[PET-OMat-S (machine-learned potential)] ordered AgIn0.5Ga0.5Te2 (I-4, tetragonal), tin-on-gallium substitution, 1-in-5 replacement: ΔE_sub = 0.7 eV
[LDA] zincblende GaP(110) slab, slab thickness = 7.7 Å: IP = 5.5 eV; vs expt.: ionisation energy = 6.01 eV ((110) face)
[PET-MAD-S 1.6 (machine-learned potential)] Rh3Hf (Pm-3m, cubic), neutral rhodium vacancy defect, Rh-rich case, periodic cell with 32 atoms: defect formation energy = 2.3 eV
[PET-OMAD-S (machine-learned potential)] ordered Si0.5Sn0.375Ge0.125 (Pm-3m, cubic): Debye temperature ΘD from the average sound velocity = 281.8 K
[r²SCAN] InGaO3(11-20) slab (R3c, rhombohedral), slab thickness = 7.9 Å: E_vac − E_CBM = 5.2 eV
[PBEsol+D3] SbAsO4, chlorine-on-oxygen substitution (site 3 of 3) in a sheet, 1-in-16 replacement: total spin magnetic moment of the cell = 1 μ_B, maximum spin magnetic moment on a single atom = 0.320 μ_B
[PET-MAD-S 1.6 (machine-learned potential)] Hf3TiC4 (P4/mmm), (110) surface, 6.8 Å film: surface energy σ = 1.9 J/m^2
[PBE] Cd2SnSe2Te(11-20) slab (P3m1, trigonal), slab thickness = 8.4 Å: E_vac − E_CBM = 4.0 eV
[PBEsol] GeSiCSn (P63mc, hexagonal), aluminum-on-germanium substitution, 1-in-8 replacement: density of electronic states g(E) within roughly 0.4 eV on either side of the Fermi level = 0.111 states/eV per atom
[PBE+D3(BJ)] MoSeTe (P63mc, hexagonal), 2D form, thickness of 2 layers: cleavage energy = 0.7 J/m^2
[PBE] KI (Pm-3m, cubic): lattice parameter along the a axis = 4.345 Å, mass density = 3.360 g cm⁻³, average nearest-neighbor distance ⟨dNN⟩ = 3.763 Å, shortest nearest-neighbor distance = 3.763 Å; vs expt.: KI (B1, Fm-3m): density = 3.13 g/cm³
[PBE] PbRb2O3 (Cmc21, orthorhombic), tin-on-lead substitution, 1-in-6 replacement: ΔE_sub = -2.2 eV
[PBEsol] TaTiSi4 (Amm2, orthorhombic), neutral tantalum vacancy defect, supercell size: 30 atoms, reference: pure elements: defect formation energy = 1.2 eV
[PBE] ordered Si0.5Ge0.5 (Iba2, orthorhombic) (remark: doubtful: it includes the strain energy of another functional's geometry): E_f = 0.2 eV/atom
[PBE] NbZrC2(11-20) slab (R-3m, rhombohedral), slab thickness = 8.1 Å: work function φ = 3.5 eV
[PBE] ordered Ta0.5Nb0.5Al3 (P4/mmm, tetragonal): lattice parameter along the a axis = 3.856 Å, c = 8.605 Å
[PBE] graphite (C) (P63/mmc), sheet, 1 layer: computed E_gap = 0.0 eV; vs expt.: C (P63/mmc): band gap = 0.0 eV (film, 1 layer, electrical transport in field-effect transistors)
[r²SCAN] InAlSb2 (R3m), Si substituting for Sb (next to 3 Al and 1 In), 1 in 14: lattice parameter along the a axis = 4.458 Å, c = 22.02 Å, average distance from the dopant site to its 4 nearest neighbors = 2.512 Å, relative variation of the volume per atom = -2.012 %
[HSEsol] Mg3P2(11-20) slab (P-3m1, trigonal), slab thickness = 8.3 Å: computed lowest direct band-gap energy E_dir = 1.571 eV; vs expt.: bulk Mg3P2 (Ia-3): band gap = 1.6 eV (approximate value)
[rev-vdW-DF2] ordered Mo0.75W0.25S2 (Imm2, orthorhombic), neutral sulfur vacancy defect (site 2 of 4), supercell size: 24 atoms, reference: pure elements (remark: doubtful: it includes the strain energy of another functional's geometry): defect formation energy = 3.2 eV
[HSE06] Ta3SbO10 (Pm, monoclinic), neutral native oxygen interstitial, 28 atoms per supercell: computed largest spacing between adjacent energy levels near the Fermi level = 3.540 eV, computed electronic gap between occupied and empty levels = 3.540 eV
[PET-OMat-S (machine-learned potential)] Pt2CoSi6 (Immm, orthorhombic): mean atomic volume = 15 A^3/atom
[PBEsol] Pt6Ge2Si (P-6, hexagonal): E_f = -0.5 eV/atom
[PET-MAD-S 1.6+D3(BJ) (machine-learned potential)] ordered In0.5Ga0.5S0.5Se0.5 (R3m, rhombohedral): K0 = 34 GPa